r²SCAN predicts that monoclinic NiPdPt2Si4 (Pm) has a volume per atom of 14.3 Å^3/atom. HSE06@PBE gives PbCd4Se5 (Imm2) (+1.5% biaxial strain in the (010) plane) a calculated band-gap energy of 1.60 eV. AM05 gives hexagonal PtTe (P63/mmc) (remark: doubtful) a near-Fermi-level density of states (DOS, window half-width ≈ 0.2 eV) of 0.604 states/eV per atom and an avg. Fermi velocity v_F of 5.881 10⁵ m/s. PBE predicts that open-framework silicon (Si24) has an isotropic shear modulus μ (Hill approximation) of 47.63 GPa, a polycrystalline Young's modulus (Hill) of 118.6 GPa, a ν (Hill average) of 0.245, an empirical-model Hv of 7.192 GPa and an isotropic aggregate V_P of 8.154 km/s. As measured, Si (Fd-3m) has a shear modulus of 66.6 GPa (isotropic aggregate from single-crystal elastic data), a Young's modulus of 170 GPa (single crystal, LSI chip), a Poisson's ratio of 0.27 (298 K), a Vickers hardness of 10.79 GPa and a longitudinal speed of sound of 9 km/s (anisotropic). PET-OMAD-S (machine-learned potential) predicts that B2 LaMg has a volume per atom of 30.0 Å^3/atom. When it is measured, the volume is 31.17 Å³/atom (diffraction). PBE+D3(BJ) predicts that trigonal Ga2In2SSe3 (P3m1) has a volume per atom of 26.2 Å^3/atom. r²SCAN gives LuNbO4 (P-4m2) a volume per atom of 11.2 Å^3/atom. PBE gives KSn4P3O12 (R3c) (-1.2% biaxial strain in the (0001) plane) a hole effective mass (harmonic mean over directions) of 2.187 m₀, an E_strained − E_unstrained of 0.888 meV per atom and an average in-plane stress (σ_xx + σ_yy)/2 (tensile > 0) of -0.317 GPa. PBE predicts that Cd5S2Se2Te (I4mm) (remark: doubtful: it includes the strain energy of another functional's geometry) has a formation enthalpy of -0.45 eV atom⁻¹. GFN1-xTB (tight binding) gives trigonal MoS4Se4W3 (P3m1) (-2.4% uniaxial strain along [1-100]) a calculated direct gap E_g,dir of 1.635 eV. r²SCAN gives monoclinic Cu5Li3O4 (C2) a mass per unit volume of 4.475 g/cm3, a mean nearest-neighbour (NN) spacing of 1.823 Å, a lattice parameter a of 5.986 Å, a unit cell dimension b of 6.053 Å, a lattice parameter c of 8.249 Å and a β (conventional cell) of 91.91 deg. PBEsol gives α-germanium nitride (remark: doubtful) a hole effective mass (harmonic mean over directions) of 1.355 m₀. PBE predicts that rhombohedral Al8AsP7 (R3m) (+1.5% biaxial strain in the (0001) plane) has a strain component in the direction normal to (0001) of -0.743 %. SevenNet-0 (machine-learned potential) gives rhombohedral GeIn2Pd3 (R-3m) a B_0 of 122 GPa. revPBE gives In4AlN3Sb2 (R3m) a volume per atom of 21.1 Å^3/atom. rev-vdW-DF2 predicts that monoclinic manganese(II) chloride (C2/m) (+2.4% biaxial strain in the (001) plane) has a net magnetic moment μ of 0.00 μB per atom. PBE predicts that tetragonal CdHgTe2 (P-4m2) has a B_0 of 35 GPa. PBE predicts that hexagonal As4Mo3Ta (P-6m2) (+2% uniaxial strain along [0001], other dimensions held) has a near-Fermi-level density of states (DOS, window half-width ≈ 0.2 eV) of 0.413 states/eV per atom, an E_strained − E_unstrained of 7.176 meV per atom and a longitudinal stress in uniaxial tension (+) or compression (−) of 6.910 GPa. PBE0@PBE gives cubic cadmium fluoride (+2% biaxial strain in the (111) plane) a calculated band-gap energy of 5.68 eV. When unstrained CdF2 (Fm-3m) is measured, the optical gap is 8.0 eV (reflection spectroscopy). PBE predicts that orthorhombic O6SiSn2Zr (Amm2) (on the lattice of Ge2ZrSiO6) has an electron effective mass m* of 0.38 m₀. vdW-DF-C09 gives Zr2GeSiO8 (C2/m) a hole effective mass (harmonic mean over directions) of 1.737 m₀. PBE+U gives orthorhombic InMnO2 (Pna21) a formation enthalpy of -1.65 eV atom⁻¹. optB88-vdW gives trigonal Hf2Se8TiZr (P-3m1) (+2.4% biaxial strain in the (0001) plane, other dimensions held) an E_strained − E_unstrained of 11.90 meV per atom and an average in-plane stress (σ_xx + σ_yy)/2 (tensile > 0) of 3.014 GPa. HSE06@PBE gives HfZrS2Se2 (P-3m1) (+2% uniaxial strain along [1-100]) a calculated direct gap E_g,dir of 1.609 eV.